According to rVV10, MnP-type RhGe has an energy of formation of -0.47 eV per atom. In experiments on it, the formation enthalpy is -110 kJ/mol (by direct synthesis calorimetry).
According to HSE06+D3, Ba2CuTeO6 (C2/m) has an energy of formation of -1.98 eV per atom.
At the r²SCAN+D3 level, zinc-blende GaSb (F-43m) shows an energy of formation of -0.21 eV per atom. Experiment gives it a formation enthalpy of -41.9 kJ/mol, or -0.217 eV per atom.
According to optB88-vdW, GdVO4 (I41/amd) has an energy of formation of -3.27 eV per atom.
At the vdW-DF-cx level, orthorhombic Cr7C3 shows an energy of formation of -0.19 eV per atom. Experiment gives it a formation enthalpy of -149.2 kJ/mol (298 K, adiabatic oxygen combustion calorimetry).
According to r²SCAN+D4, siderite (FeCO3) (R-3c) has an energy of formation of -1.48 eV per atom. Experimentally, it has a formation enthalpy of -1.55 eV/atom (siderite, 298 K).
At the BEEF-vdW level, Cu3Mg(OH)6Cl2 (P-3m1) shows an energy of formation of -1.03 eV per atom.
At the r²SCAN+D3 level, UB4 (P4/mbm) shows an energy of formation of -0.56 eV per atom. When it is measured, the formation enthalpy is -245.6 kJ/mol (tetragonal, 298 K).
According to SCAN, L12 LiAl3 has an energy of formation of -0.10 eV per atom.
At the revTPSS level, BiCuOSe (P4/nmm) shows an energy of formation of -0.68 eV per atom.
At the r²SCAN+rVV10 level, LuRh2 Laves phase shows an energy of formation of -0.79 eV per atom.
At the rev-vdW-DF2 level, ZnB12O14(OH)10 (P21/c) shows an energy of formation of -2.02 eV per atom.